Simulation summary

Task: estimate the r²SCAN result for a (0001) film of Pt2Cu (about 13 Å thick, with Pd for the outermost Pt).
Answer: work function 5.2 eV

Task: estimate the HSE06 result for a neutral H interstitial in CaF2 in Pnma (24-atom cell) (remark: doubtful).
Answer: maximum local spin moment 0.611 Bohr magnetons

Q: What does PBEsol give for ordered Ba2Hf0.5Zr0.5O4 in No. 65?
A: The harmonic average of the effective mass of holes over crystal directions is 1.483 m_0 and the mixing energy relative to Ba2ZrO4 and Ba2HfO4 in the I4/mmm structure is -0.127 meV/atom.

Q: What does HSE12s give for a nanosheet of S2 Se4 Sn2 Zr1 in No. 8 (1-layer slab)?
A: The calculated energy gap is 1.2 eV.

Task: estimate the r2SCAN+rVV10 result for a Na1 O2 Tl1(101) slab in No. 141 (4.3 Å thick).
Answer: EA 3.2 eV

Experimentally, bulk NaAsS2 (P21/c) has a band gap of 2.23 eV.
Q: What does PBEsol+D3(BJ) give for the (100) surface of NaAsS2 in C2/c (13.2 Å film)?
A: The calculated energy gap is 1.4 eV.

Q: What does r2SCAN+D3(BJ)-ATM give for Cu3 Pt4 Sn1 in No. 139?
A: The electronic density of states near the Fermi level (within about 0.4 eV) is 0.344 states/eV per atom.

Q: What does HSE12 give for Co on the Nb site (CoNb) in Nb1 Rh1 in No. 123 (1/16 substitution)?
A: The electronic density of states near the Fermi level (within about 0.4 eV) is 0.464 states/eV per atom.

Q: What does optB88-vdW give for Mo6 Nb1 Ta1 Ti1 in No. 42?
A: The electronic density of states near the Fermi level (within about 0.4 eV) is 0.725 states/eV per atom.

Task: estimate the HSE12s result for C1 Mg2 Sc6 in No. 225.
Answer: electronic density of states near the Fermi level (within about 0.4 eV) 0.715 states/eV per atom

Q: What does r²SCAN give for C3 Hf2 N4 Zr5 in No. 8?
A: The electronic density of states near the Fermi level (within about 0.4 eV) is 0.219 states/eV per atom.

Q: What does r²SCAN give for an In2 Mg7(11-20) slab in No. 162 (8.3 Å thick) (remark: doubtful: the cells may differ in a second way, such as a distortion that only some of them made, so their differences needn't come from the stated change)?
A: The work function is 3.6 eV.

Task: estimate the PBEsol result for an Al6 Cu1 Ru2(100) slab in No. 12 (16.7 Å thick).
Answer: surface energy σ 1.7 J/m2

Task: estimate the MACE-MPA-0 (machine-learned potential) result for Co1 Ni3 in No. 12.
Answer: cell volume per atom 11 Å3/atom

Q: What does HSE06 give for Ga5BAs6 in Pm?
A: The strong-absorption edge at α = 10 × 10⁴ cm⁻¹ is 2.663 eV, the reflectivity at 589 nm is 32.47 %, the n at 589 nm is 3.644, the imaginary refractive index (589 nm) is 0.129, the n at 193 nm is 1.838 and the imaginary refractive index (193 nm) is 3.033.

Q: What does PBEsol give for a neutral native Al interstitial (Al_i) in Al6 Ba1 Pt4 in No. 187 (33-site supercell)?
A: The electronic density of states near the Fermi level (within about 0.4 eV) is 0.338 states/eV per atom.

Q: What does N12 give for the (110) surface of Pd4Ag in Immm (9.0 Å film)?
A: The work function is 4.9 eV.

Task: estimate the r²SCAN result for Au3 Ba2 in No. 166.
Answer: formation energy from the elements -0.8 eV atom⁻¹

Q: What does SOGGA give for a neutral vacancy on the Pt sublattice (VPt) (site 2 of 4) in Au1 Cu2 Pt9 in No. 123 (48-site supercell)?
A: The electronic density of states near the Fermi level (within about 0.4 eV) is 0.983 states/eV per atom.

Task: estimate the HSE06 result for an At1 Ba1 H1(100) slab in No. 129 (14.2 Å thick).
Answer: surface energy σ 0.3 J/m2

Task: estimate the PBEsol result for a Ge6 Mo2 W1(010) slab in No. 71 (12.3 Å thick).
Answer: surface energy σ 1.8 J/m2

Q: What does r2SCAN+SOC give for Ce on the Nb site (CeNb) (4-fold site) in γ-Nb4N3 (x_Ce = 25%)?
A: The electronic density of states near the Fermi level (within about 0.4 eV) is 0.797 states/eV per atom.

Task: estimate the LDA result for Al1 O6 Ta1 Zr1 in No. 102.
Answer: calculated largest gap near EF 2.650 eV and calculated occupied-unoccupied gap 2.650 eV

Q: What does SOGGA give for MgZn3In4As4Se4 in R3m?
A: The mixing energy relative to ZnInAsSe and MgInAsSe in the R3m structure is 1.960 meV/atom.